Formula  Space group  Case  Method  Remark  Result  experiment
palladium monogermanide  P2_13, No. 198  -  DFT (r2SCAN)  -  mean atomic volume 16 Å^3/atom  PdGe (Pnma): volume 15.75 Å³/atom (diffraction)
RuVB3  Cmcm, No. 63  -  DFT (r2SCAN)  -  ΔE_f -0.5 eV/atom  -
Ba4SbTe2F7  P3m1, No. 156  -  HSE06+D3  -  calculated energy band gap 1.5 eV  -
dibarium silicide  Pnma, No. 62  -  hybrid DFT (HSE06)  -  calculated energy band gap 0.3 eV  -
Sc2CI2  P-3m1, No. 164  -  r2SCAN+rVV10  -  mass density 5.11 g/cc; energy above the convex hull of competing phases 24 meV/atom; atomisation energy per atom 4.91 eV/atom  -
SrOsO3  Pnma  -  DFT (r2SCAN)  -  width of the transparency window above the lowest plasmon 0.12 eV; width of the energy window where the principal components of Re ε differ in sign 0.00 eV; chroma 2; L* value 45; a* value -2; b* 0.00  -
LiCaBi  Pnma  -  hybrid DFT (HSE06)  -  calculated energy band gap 1.0 eV  -
Li2MoF5  C2/m  -  DFT (r2SCAN)  -  net magnetization 0.0 μ_B/atom  -
hexagonal CsAlF4  P-62m  temperature: 300  PET-MAD, anharmonic (SCPH), static frequency at 300 K, on a structure that the potential relaxed and DFT didn't  -  static ω(Γ) of the lowest optical branch at T = 300 K (SCPH, MLIP) 51 cm-1  -
BaHSBr  Cm, No. 8  -  r2SCAN+rVV10  -  mean atomic volume 29 Å^3/atom  -
gallium sesquisulfide  Imm2, No. 44  -  DFT (r2SCAN)  -  net magnetization 0.0 μ_B/atom  -
1T-vanadium(IV) sulfide  P-3m1, No. 164  -  DFT (r2SCAN)  the magnetic order is undecided  net magnetization 0.3 μ_B/atom  -
zirconium nitride iodide  P2_1/c, No. 14  -  r2SCAN+rVV10  -  mass density 5.27 g/cc; energy above the convex hull of competing phases -131 meV/atom; atomisation energy per atom 5.75 eV/atom  ZrNI (FeOCl type, Pmmn): density 5.31 g/cm³ (X-ray density, X-ray powder diffraction)
AlMg2B6  P6/mmm, No. 191  -  DFT (r2SCAN)  -  mean atomic volume 9 Å^3/atom  -
matlockite-type SrBrF  P4/nmm  -  DFT (r2SCAN)  -  ΔE_f -3.4 eV/atom  -
Au2PdLi2Na  P4/mmm, No. 123  -  DFT (r2SCAN)  -  mean atomic volume 16 Å^3/atom  -
CsBrCl4  C2/m, No. 12  -  r2SCAN+rVV10  -  mass density 3.09 g/cc; energy above the convex hull of competing phases 14 meV/atom; atomisation energy per atom 2.20 eV/atom  -
K2MgF4  I4/mmm  -  r2SCAN+rVV10  -  ΔE_f -3.4 eV/atom  -
RbAlBr4  I41/a  -  hybrid DFT (HSE06)  -  calculated energy band gap 5.3 eV  -
ScCN2F  Amm2, No. 38  -  hybrid DFT (HSE06)  -  net magnetization 0.0 μ_B/atom  -
D019 trititanium aluminide  -  -  anisotropic Eliashberg theory in PBEsol  -  superconducting critical temperature T_c (anisotropic Migdal–Eliashberg) 0.0 K  -
ZnHgCl4  I-4, No. 82  -  DD-r2SCANH with spin-orbit coupling  -  bandgap difference (lowest direct − fundamental, DD-r2SCANH) 0.00 eV  -
PbCd2P2  P-3m1, No. 164  -  DFT (r2SCAN)  -  mass density 6.94 g/cc; energy above the convex hull of competing phases 21 meV/atom; atomisation energy per atom 2.46 eV/atom  -
PdN2H4  Immm, No. 71  -  optB86b-vdW  -  ΔE_f -0.1 eV/atom  -
Ba3AsN  P6_3/mmc, No. 194  -  a calculation of effective masses (r2SCAN on HSE06's structure, without spin-orbit coupling)  -  smallest principal effective mass of holes 0.23 m_0; maximum eigenvalue of the hole effective-mass tensor 0.59 m_0; energy separation between the highest and second-highest valence bands at the VBM k-point 0.16 eV; minimum energy separation to the next conduction band for states near the CBM 0.00 eV; minimum VB1–VB2 splitting over states near the VBM 0.08 eV; mean m* of the heavier charge carrier (r²SCAN) 0.45 m_0  -
SnZn4NaAs2  P-6m2, No. 187  -  DFT (r2SCAN)  -  mass density 5.40 g/cc; energy above the convex hull of competing phases 44 meV/atom; atomisation energy per atom 2.23 eV/atom; density of states at the Fermi level 0.23 per eV per atom  -
potassium aluminium hydride  I4_1/a, No. 88  -  hybrid DFT (HSE06)  -  calculated E_g (direct) 6.12 eV  -
Li3Zn2Si2  P3m1  -  r2SCAN+rVV10, from the Fermi surface  -  ⟨ω_p⟩ 4.33 eV  -
Pt4CaSi4  I4/m, No. 87  -  DFT (r2SCAN)  -  mean atomic volume 18 Å^3/atom  -
Se2S  P3m1  -  rev-vdW-DF2  -  mass density 4.75 g/cc; energy above the convex hull of competing phases 169 meV/atom  -
Pt2MgBa  I4/mcm, No. 140  -  DFT (r2SCAN)  -  mean atomic volume 23 Å^3/atom  -
LiBeGe2P  P3m1  -  DFT (r2SCAN)  -  net magnetization 0.0 μ_B/atom  -